DFT results

With HSE06, we obtain for CuAu-ordered copper indium disulfide [P$\bar{4}$m2] ((110) plane strained biaxially by -1.5%) a volume per atom of 21 Å^3/atom. When unstrained CuInS2 (I-42d) is measured, the volume is 21.22 Å³/atom (diffraction).

Calculations on HfRuSi [Pnma] with LDA yield a volume per atom of 15 Å^3/atom.

Calculations on tin ditelluride (SnTe$_{2}$) [R$\bar{3}$m] with rVV10 (remark: doubtful: it relaxed to a cell whose proportions differ from the given one's by over 8%; without LO-TO splitting) yield an ω$_{max}$(Γ) of 142 cm^-1.

Calculations on Ga$_{3}$Pt$_{2}$ [P$\bar{3}$m1] with PET-MAD-S 1.6 (machine-learned potential) yield a minimum optical phonon frequency ω$_{min}$ at the Γ point (imaginary modes negative) of 72.78 cm^-1.

Calculations on TaW$_{2}$CN$_{2}$ [Cm] with r²SCAN yield an E$_{form}$ of -0.6 eV atom⁻¹.

With r²SCAN, we obtain for YSc$_{5}$AlN$_{7}$ [R3m] (under uniaxial strain of -3% in the [1$\bar{1}$00] direction) a mean transverse normal strain of 0.683 %.

With GGA-PBEsol, we obtain for chalcopyrite copper aluminium ditelluride ((100) plane strained biaxially by -1.5%) (remark: without LO-TO splitting) an ω$_{max}$(Γ) of 318 cm^-1.

Calculations on SrInGeH [P3m1] with r²SCAN (remark: without LO-TO splitting) yield an ω$_{max}$(Γ) of 1078 cm^-1.

With rev-vdW-DF2, we obtain for ZnGeTe$_{2}$ [P3m1] a volume per atom of 29 Å^3/atom.

Calculations on DyYV2O8 [I-4m2] with MACE-MPA-0 (machine-learned potential) yield a polycrystalline transverse sound velocity of 3.172 km/s and a Debye temperature Θ$_{D}$ from the average sound velocity of 440.6 K.

Calculations on NaGe$_{2}$H$_{3}$O$_{5}$ [P1] with HSE06 yield a calculated direct band gap of 3.367 eV, a modulus of rigidity (Hill average) of 13.36 GPa, a Hill Young's modulus E$_{H}$ of 35.53 GPa, a Hill-averaged Poisson ratio of 0.329, a polycrystalline longitudinal sound velocity of 4.386 km/s and a polycrystalline transverse sound velocity of 2.214 km/s.

Calculations on nisbite (nickel diantimonide) with revTPSS yield a calculated energy band gap of 0.0 eV.